* MgLa2CBi (space group P4/mmm, #123), substitutional cadmium impurity at the magnesium site, 1/6 substitution: GGA-PBEsol electronic density of states near the Fermi level (within about 0.4 eV) 0.462 states/eV per atom
* Nb8Ir (space group I4/mmm, #139), (100) facet, 9.7-Å-thick slab: GGA-PBEsol electronic density of states near the Fermi level (within about 0.2 eV) 1.175 states/eV per atom
* C15 TaV2, substitutional lithium impurity at the vanadium site, 1/16 substitution: vdW-DF3-opt1 electronic density of states near the Fermi level (within about 0.4 eV) 1.108 states/eV per atom
* LaY2Ni2Au2 (space group P-1, #2): MACE-MPA-0 (machine-learned potential) ΔHf -0.65 eV atom⁻¹
* La3Cu4P4O2 (space group I4/mmm, #139): HSE (remark: doubtful: it includes the strain energy of another functional's geometry) ΔHf -1.52 eV atom⁻¹
* β-W: HSE calculated electronic band gap 0.00 eV; vs experiment: band gap = 0 eV (β, a metal, no gap)
* Sc2Zn2Sn (space group P4/mbm, #127): GGA-PBEsol ΔHf -0.49 eV atom⁻¹
* ordered CdSe0.75Te0.25 (space group Pc, #7), substitutional phosphorus impurity at the selenium site (site 1 of 3), 1/12 substitution: GGA-PBEsol substitution energy 1.94 eV
* anti-ThCr2Si2-type Gd2BiO2, (100) facet, 7.7-Å-thick slab: HSE net magnetization 2.82 μ_B/atom
* ordered Mg0.5Cd0.25Hg0.25Te (space group P3m1, #156), (11-20) facet, 4.6-Å-thick slab: PET-OMAD-S (machine-learned potential) γ_surf 0.24 J/m2
* ordered Sn0.3Si0.7 (space group Imm2, #44): HISS electronic density of states near the Fermi level (within about 0.4 eV) 0.045 states/eV per atom
* BaCaZn, (100)-oriented film, ≈14-Å-thick layer, indices in the ordered crystal's lattice basis: DFT-LDA WF 1.54 eV
* BaSr2CrF8 (space group P-1, #2), neutral antisite barium on the strontium sublattice, simulation box of 36 atoms: HSE calculated largest gap near EF 4.672 eV, calculated E_gap (HOMO-LUMO) 4.672 eV, net spin magnetization integrated over the cell 12 μ_B, max. atomic spin moment ms 3.297 μ_B
* Pb3Sn2SeTe4 (space group I4/mmm, #139): HISS calculated minimum direct band gap 0.418 eV
* PdSe6Br2 (space group P-1, #2), neutral selenium vacancy defect (site 2 of 3), 27 atoms per supercell, pure elements as reference: HSE06+D3(BJ) (remark: doubtful: it includes the strain energy of another functional's geometry) ΔEf 1.44 eV
* Ba2In2O5 (space group Ima2), Se substituting for O (site 2 of 3), 1 in 20: r2SCAN+rVV10 calculated largest gap near EF 1.182 eV, calculated E_gap (HOMO-LUMO) 1.182 eV; vs experiment: Ba2In2O5 (Ima2): optical gap = 2.94 eV (at an unstated temperature, by diffuse reflectance spectroscopy, on a polycrystal)
* rhombohedral Bi2Se3 (space group R-3m), C substituting for Se (3-fold site), 8.33% C: mBEEF (remark: doubtful: the moment doesn't fit the electron count, so bands are partly filled on this k-mesh) net spin magnetization integrated over the cell 1.335 μ_B, max. atomic spin moment ms 0.461 μ_B
* LaRuIrP2 (space group P4/nmm, #129), neutral hydrogen interstitial, 30 atoms per supercell, pure elements as reference: r2SCAN+SOC (remark: doubtful: it includes the strain energy of another functional's geometry) ΔEf 0.59 eV
* TiIrSi (space group Pnma, #62), substitutional scandium impurity at the titanium site, 1/8 substitution: r²SCAN substitution energy -0.39 eV
* Ca2SnS4 (space group Ama2), neutral S interstitial, 28-atom cell, from the pure elements: PET-OMat-S (machine-learned potential) ΔEf 0.70 eV
* Mn3Pt (space group Pm-3m, #221), (111) facet, 4.1-Å-thick slab: HSE (remark: doubtful: the result may have an error that comes from the set-up or the analysis) max. atomic spin moment ms 3.706 μ_B
* Fe4IrCoSi2 (space group P-4m2, #115): rVV10 electronic density of states near the Fermi level (within about 0.4 eV) 0.621 states/eV per atom, spin polarization around the Fermi energy -14.03 %, max. atomic spin moment ms 2.659 μ_B
* MgCd7Se3Te5 (space group Cm), neutral Te vacancy (site 1 of 4), 32-atom cell: r2SCAN0 calculated largest gap near EF 2.533 eV, calculated E_gap (HOMO-LUMO) 2.533 eV
* delafossite CuGaO2: HSE calculated minimum direct band gap 3.831 eV; vs experiment: CuGaO2 (Pna21): band gap = 1.47 eV (powder, diffuse reflectance absorption edge)